Task: estimate the PET-OMat-S+D3(BJ) (machine-learned potential) result for C2 Cl4 N3 P1 [Cmcm, orthorhombic] ((010) biaxial strain, ε = +1.5%).
Answer: volume 20 Å³ per atom

Q: What does HSE give for perovskite LaNiO3 [R-3c, rhombohedral] (uniaxially strained by -1.2% along [1-100]) (remark: doubtful: the cells may differ in a second way, such as a distortion that only some of them made, so their differences needn't come from the stated change)?
A: The volume is 11 Å³ per atom.
Experimentally, unstrained LaNiO3 (R-3c) has a volume of 11.25 Å³/atom (diffraction).

Q: What does optPBE-vdW give for Al1 Ga2 In1 Sb4 [C2, monoclinic]?
A: The volume is 32 Å³ per atom.

Q: What does GGA-PBEsol give for Cu1 O8 S2 Zn1 [C2/m, monoclinic] ((001) biaxial strain, ε = +0.75%)?
A: The volume is 11 Å³ per atom.